DFT results

NaBaH₃ in Pm3̄m, no. 221
functional: DFT-r2SCAN
calculated density: 3.54 g/cm3
energy relative to the most stable decomposition products: 31 meV per atom
cohesive energy per atom: 2.49 eV atom⁻¹

Lu2Os3Ir in P63/mmc
functional: DFT-r2SCAN
E_form: -0.54 eV atom⁻¹

orthorhombic CrVO4 in Cmcm
functional: DFT-HSE06
calculated direct band gap: 3.98 eV

Eu₂IrGa in Amm2, no. 38
functional: DFT-r2SCAN
calculated density: 9.25 g/cm3
cohesive energy per atom: 4.15 eV atom⁻¹
DOS at the Fermi level: 0.87 per eV per atom

KMnVO₄ in P321, no. 150, gap: HSE06, wavelength: 589, thickness: 500
functional: r2SCAN+U with independent particles and HSE06's gap, where absorption reaches 1 per μm
optical absorption edge taken at α = 1 μm⁻¹: 4.12 eV

rocksalt AgBr in Fm3̄m, no. 225
functional: DD-RSH-CAM with spin-orbit coupling
calculated E_gap: 2.90 eV
experimental value: band gap = 2.7 eV (rock-salt)

La₂Os₂Zn in C2/c, no. 15
functional: DFT-r2SCAN
calculated density: 10.78 g/cm3
cohesive energy per atom: 5.25 eV atom⁻¹
DOS at the Fermi level: 0.78 per eV per atom

NaGdTiGeO₆ in Pc, no. 7
functional: r2SCAN+U
calculated density: 6.17 g/cm3
energy relative to the most stable decomposition products: 37 meV per atom

Sr₂CrTaO₆ in I4/m, no. 87
functional: DFT-PBE
net spin moment: 0.00 μB per atom

Rb4ZnCrSe4 in Cmme
functional: DFT-PBE
largest site-resolved magnetic moment: 3.31 Bohr magnetons
saturation magnetization: 0.00 T
energy by which FM order is favored over the best competing order: -100 meV per magnetic atom

Heusler Ni2MnSb in Fm-3m
functional: r2SCAN+rVV10
largest site-resolved magnetic moment: 3.84 Bohr magnetons
saturation magnetization: 0.93 T
magnitude of the spin polarisation P at the Fermi energy: 20 %
energy by which FM order is favored over the best competing order: 30 meV per magnetic atom
experimental value: saturation moment per atom = 0.925 μB (low-temperature magnetization)

SrLaCuO₄ in I4mm, no. 107
functional: DFT-HSE06
calculated E_gap: 2.05 eV